First-principles data

In the lab, ZrC (Fm-3m) shows a C44 of 159.3 GPa (cubic, single crystal, 298 K), a Poisson's ratio of 0.196, a longitudinal speed of sound of 8.24 km/s (298 K) and a Debye temperature of 690 K (NaCl type, from elastic constants). When B1 zirconium carbide is calculated with PBEsol, the C44 is 156.4 GPa, the VRH Poisson's ratio is 0.208, the longitudinal wave speed c_L in a polycrystal is 8.319 km/s, the S-wave velocity of the polycrystalline material is 5.051 km/s and the Debye temperature from elastic constants is 711.3 K.
When Pb₂Si₄C₃Ge₃ in P3m1 is calculated with PET-OMAD-S (machine-learned potential), the C44 is 41.06 GPa, the VRH Poisson's ratio is 0.272, the longitudinal wave speed c_L in a polycrystal is 5.111 km/s, the S-wave velocity of the polycrystalline material is 2.858 km/s and the Debye temperature from elastic constants is 360.2 K.
When Ag₃Bi₂SbS₆ in P-3m1 is calculated with SevenNet-l3i5 (machine-learned potential), the C44 is 11.38 GPa, the VRH Poisson's ratio is 0.389, the longitudinal wave speed c_L in a polycrystal is 3.515 km/s, the S-wave velocity of the polycrystalline material is 1.498 km/s and the Debye temperature from elastic constants is 179.2 K.
When In₂AlP₂As in P3m1 is calculated with PET-MAD-S 1.6 (machine-learned potential), the C44 is 29.61 GPa, the VRH Poisson's ratio is 0.287, the empirical Vickers hardness estimate is 4.948 GPa, the longitudinal wave speed c_L in a polycrystal is 4.992 km/s, the S-wave velocity of the polycrystalline material is 2.730 km/s and the Debye temperature from elastic constants is 310.9 K.
Experimentally, Mo (Im-3m) has a C44 of 110 GPa (bcc, single crystal, 298 K), a Poisson's ratio of 0.31 (polycrystal, arc-cast), a longitudinal speed of sound of 6475 m/s, or 6.475 km/s (293 K), a transverse speed of sound of 3.47 km/s (ultrasonic) and a Debye temperature of 450 K (compiled low-temperature limit). We ran PBE on Mo (molybdenum) and found that its C44 is 99.57 GPa, its VRH Poisson's ratio is 0.304, its longitudinal wave speed c_L in a polycrystal is 6.425 km/s, its S-wave velocity of the polycrystalline material is 3.410 km/s and its Debye temperature from elastic constants is 452.2 K.
When ordered AlAs₀.₇₅P₀.₂₅ in P-43m is calculated with PBE, the C44 is 53.38 GPa.
When HgZn₂SeTe₂ in I-4m2 is calculated with PET-OMat-S (machine-learned potential), the C44 is 26.76 GPa, the VRH Poisson's ratio is 0.297, the longitudinal wave speed c_L in a polycrystal is 3.322 km/s, the S-wave velocity of the polycrystalline material is 1.786 km/s and the Debye temperature from elastic constants is 191.6 K.
When rock-salt zirconium monoarsenide is calculated with PW91, the C44 is 35.02 GPa.
We ran MACE-MPA-0 (machine-learned potential) on Sc₅Al₂N₇ in R-3m and found that its C44 is 136.5 GPa, its VRH Poisson's ratio is 0.222, its longitudinal wave speed c_L in a polycrystal is 9.863 km/s, its S-wave velocity of the polycrystalline material is 5.896 km/s and its Debye temperature from elastic constants is 883.2 K.
When anti-Ruddlesden-Popper Sr4Sb2O in I4/mmm is calculated with SevenNet-l3i5+D3(BJ) (machine-learned potential), the C44 is 14.95 GPa, the VRH Poisson's ratio is 0.298, the longitudinal wave speed c_L in a polycrystal is 3.788 km/s, the S-wave velocity of the polycrystalline material is 2.031 km/s and the Debye temperature from elastic constants is 217.7 K.
When Al₆PAs₅ in P3m1 is calculated with PET-OMat-S (machine-learned potential), the C44 is 36.26 GPa, the VRH Poisson's ratio is 0.254, the empirical Vickers hardness estimate is 6.175 GPa, the longitudinal wave speed c_L in a polycrystal is 6.040 km/s, the S-wave velocity of the polycrystalline material is 3.467 km/s and the Debye temperature from elastic constants is 402.7 K.
We ran PET-OMat-S (machine-learned potential) on Ta₂MoN₃ in P-6 and found that its C44 is 161.8 GPa.
Experiment gives AlYO3 (Pnma) a longitudinal speed of sound of 8.127 km/s (isotropic value from measured K). Experiment gives AlYO3 (perovskite structure, Pnma) a transverse speed of sound of 4.57 km/s (polycrystal). When AlYO₃ in P3m1 is calculated with MACE-MPA-0 (machine-learned potential) (remark: doubtful: it relaxed to a cell whose proportions differ from the given one's by over 8%), the C44 is 25.98 GPa, the VRH Poisson's ratio is 0.277, the longitudinal wave speed c_L in a polycrystal is 5.820 km/s, the S-wave velocity of the polycrystalline material is 3.232 km/s and the Debye temperature from elastic constants is 454.8 K.
When SrGdCuO₄ in I4mm is calculated with MACE-MPA-0 (machine-learned potential), the C44 is 67.71 GPa.
When Cs₂Te (cesium telluride) in P6₃/mmc is calculated with PET-MAD-S 1.6 (machine-learned potential), the C44 is 7.43 GPa.
We ran MACE-MPA-0 (machine-learned potential) on Hf₂ZrNb₂N₅ in R-3m and found that its C44 is 155.7 GPa, its VRH Poisson's ratio is 0.327, its longitudinal wave speed c_L in a polycrystal is 6.509 km/s, its S-wave velocity of the polycrystalline material is 3.301 km/s and its Debye temperature from elastic constants is 488.2 K.
When GaAlNP in P3m1 is calculated with PBEsol (remark: doubtful), the C44 is 52.49 GPa, the VRH Poisson's ratio is 0.292, the empirical Vickers hardness estimate is 8.621 GPa, the longitudinal wave speed c_L in a polycrystal is 7.050 km/s, the S-wave velocity of the polycrystalline material is 3.820 km/s and the Debye temperature from elastic constants is 514.2 K.
Measurements on TiN (Fm-3m) find a C44 of 163 GPa (cubic), a Poisson's ratio of 0.25, a longitudinal speed of sound of 9.4 km/s (Brillouin scattering), a transverse speed of sound of 5.72 km/s (Brillouin scattering) and a Debye temperature of 636 K (rock-salt (B1)). When rock-salt TiN in Fm-3m is calculated with revPBE, the C44 is 162.9 GPa, the VRH Poisson's ratio is 0.222, the longitudinal wave speed c_L in a polycrystal is 9.819 km/s, the S-wave velocity of the polycrystalline material is 5.872 km/s and the Debye temperature from elastic constants is 906.8 K.
When PtAu in P4/mmm is calculated with EAM (force field) (remark: doubtful: it relaxed to a cell whose proportions differ from the given one's by over 8%), the C44 is 60.73 GPa.
We ran PET-OMat-S (machine-learned potential) on WNiAl₁₀ in P312 and found that its C44 is 41.55 GPa.
We ran PET-MAD-S 1.6 (machine-learned potential) on ordered Sc₀.₅Ga₀.₅N in P3m1 and found that its C44 is 59.10 GPa, its VRH Poisson's ratio is 0.324, its longitudinal wave speed c_L in a polycrystal is 7.161 km/s, its S-wave velocity of the polycrystalline material is 3.654 km/s and its Debye temperature from elastic constants is 520.1 K.
We ran PET-OMat-S+D3(BJ) (machine-learned potential) on Sn4S7Se in P3m1 and found that its C44 is 10.03 GPa.
We ran SevenNet-0 (machine-learned potential) on BaSrHfSnO₆ in P4/nmm and found that its C44 is 81.64 GPa.
We ran MACE-MPA-0 (machine-learned potential) on NbMoN2 in P3m1 and found that its C44 is 9.68 GPa.